DFT results

antiperovskite Gd3AlC / DFT-PBE / calculated energy gap 0.00 eV
(100)-oriented Te8Se surface in C2, d_slab = 7.4 Å / DFT-PBE / calculated energy gap 0.79 eV
BiSbSTe2 in R3m, ultrathin sheet, 2L / PBE+D3(BJ) / calculated energy gap 0.36 eV
(010)-oriented MgZnO2 surface in Pmc21, d_slab = 16.8 Å / HSE06@PBE / calculated energy gap 3.44 eV [experiment: Mg0.5Zn0.5O (alloy): band gap = 4.5 eV (film, metastable solid solution)]
(001)-oriented B1 silver monochloride surface, d_slab = 8.4 Å / DFT-PBE / calculated energy gap 1.18 eV [experiment: bulk AgCl (Fm-3m): band gap = 3.0 eV]
InGaS2 in R3m, sheet, 2 layers / hybrid DFT (HSE06) / calculated energy gap 2.38 eV
NbMo2, film with its surfaces parallel to the (10-10) planes, approx. thickness: 12 Å, orientation: {211} (parent cubic basis), substitution: Re for outermost Mo / DFT-PBEsol / calculated energy gap 0.00 eV
(001)-oriented rock-salt stannous telluride surface, d_slab = 9.4 Å / DFT-PBEsol / calculated energy gap 0.27 eV [experiment: bulk SnTe (NaCl type, Fm-3m): band gap = 0.18 eV (300 K)]
quartz (silicon(IV) oxide) in P3221 / HSE06@PBE / calculated energy gap 7.59 eV [experiment: band gap = 9.0 eV (quartz, approximate)]
Be6Te5Se in Cm / HSE06@PBE / calculated energy gap 2.53 eV
(11-20)-oriented Pb2STe surface in R-3m, d_slab = 8.9 Å / LAK / calculated energy gap 1.50 eV
(10-10)-oriented wurtzite boron nitride surface, d_slab = 8.8 Å / WC / calculated energy gap 3.72 eV [experiment: bulk BN (hexagonal layered, P63/mmc): band gap = 6.08 eV (two-photon excitation spectroscopy)]
(110)-oriented cubic KSF surface, d_slab = 11.4 Å / HSE06@PBE / calculated energy gap 8.99 eV [experiment: bulk K2SiF6 (Fm-3m): optical gap = 9.6 eV (powder, 7.3 K, exciton peak in synchrotron VUV luminescence excitation spectrum)]
Ca2PI in R-3m, (11-20) surface, 4.3 Å film / DFT (r2SCAN) / calculated energy gap 1.99 eV
Ga5As3Sb2 in Cm / DFT-PBE / calculated energy gap 0.00 eV [experiment: GaAs0.6Sb0.4 (alloy, F-43m): band gap = 0.95 eV (298 K, E0 transition; flash-evaporated films and bulk samples, optical measurement)]
beta-trisilicon tetranitride / HSEsol / calculated energy gap 5.68 eV [experiment: Si3N4 (amorphous): band gap = 5.0 eV (approximate value)]
CsCl-type muriate of potash / r2SCAN+D4 / calculated energy gap 5.82 eV [experiment: KCl (rocksalt, Fm-3m): band gap = 8.6 eV (80 K, direct, Γ15(3/2)-Γ1 interband threshold, optical absorption)]
Cs2CdHgBr6 in P-3m1 / r2SCAN0 / calculated energy gap 4.00 eV
PbSiC2 in R3m, (11-20) surface, 6.8 Å film / HSE06@PBE (remark: doubtful: the step to a band edge, which was taken from another method's bands, may not hold here) / calculated energy gap 0.44 eV
Ni2HfTiO6 in R3 / r2SCAN0 / calculated energy gap 5.60 eV
(11-20)-oriented Cd2SSe surface in R3m, d_slab = 4.3 Å / DFT-PBEsol / calculated energy gap 2.07 eV
CdAlGaS4 in C2 / DFT-PBE / calculated energy gap 2.47 eV
(010)-oriented TaNbP2 surface in Pc, d_slab = 14.1 Å / rev-vdW-DF2 / calculated energy gap 0.00 eV
(111)-oriented TeS3 surface in Im-3m, d_slab = 4.8 Å / DFT-PBEsol (remark: doubtful: so small a gap may close between the k-points) / calculated energy gap 0.02 eV